Simulation summary

Formula & Symmetry & Functional & V/N [Å³/atom] & experimental value \\
\hline
tin(II) fluoride & Pbcn & DFT-r2SCAN & 17.5 & SnF2 (P212121): volume = 18.11 Å³/atom (diffraction) \\
BiF3 & Pmmn & DFT-r2SCAN & 12.6 & BiF3 (Fm-3m): volume = 12.10 Å³/atom (295 K, diffraction) \\
Th3Cd2C & P4132 & DFT-r2SCAN & 24.4 & - \\
BaCaPd & Pnma & DFT-r2SCAN & 32.3 & - \\
Ti2W & I4/mmm & BEEF-vdW & 16.6 & - \\
ZrSnTe & P4/nmm & DFT-r2SCAN & 24.6 & - \\
Li2CuAs & F-43m & r2SCAN+rVV10 & 12.9 & - \\
MgHgO2 & R-3m & r2SCANh & 13.2 & - \\
AgTaS3 & Cmcm & r2SCAN+rVV10 & 18.4 & volume = 18.39 Å³/atom (diffraction) \\
Ba2Zn3Bi4 & P4mm & r2SCAN+rVV10 & 29.7 & - \\
Cs2PdSe2 & Immm & r2SCAN+rVV10 & 31.7 & - \\
Ni3Pt3SnTe2 & I4mm & DFT-r2SCAN & 17.3 & - \\
NaLiGa2Te4 & C2 & r2SCAN+rVV10 & 31.6 & - \\
KYCu2O4 & P4/mmm & DFT-r2SCAN & 13.0 & - \\
BaMg2P2 & P-3m1 & DFT-r2SCAN & 25.1 & - \\
KZn2(BO3)Br2 & R32 & DFT-r2SCAN & 22.4 & - \\
Tl2Cu2HfTe4 & C2/m & r2SCAN+rVV10 & 27.3 & - \\
K2ThMo3O12 & C2/c & DFT-r2SCAN & 15.4 & volume = 15.33 Å³/atom (diffraction) \\
Ni2SbTe2 & R3m & r2SCAN+rVV10 & 21.3 & Ni2SbTe2 (P63/mmc): volume = 20.63 Å³/atom (diffraction) \\
PbV2O6 & Cm & r2SCAN+rVV10 & 12.7 & - \\
SrAg5 & P6/mmm & DFT-PBE & 22.3 & volume = 21.29 Å³/atom (diffraction) \\
YMgSnH & P-6m2 & DFT-r2SCAN & 19.3 & - \\
Hf2HgB2Te & P3m1 & DFT (LDA) & 15.7 & - \\
FePd3H & Pm-3m & DFT-r2SCAN & 12.1 & - \\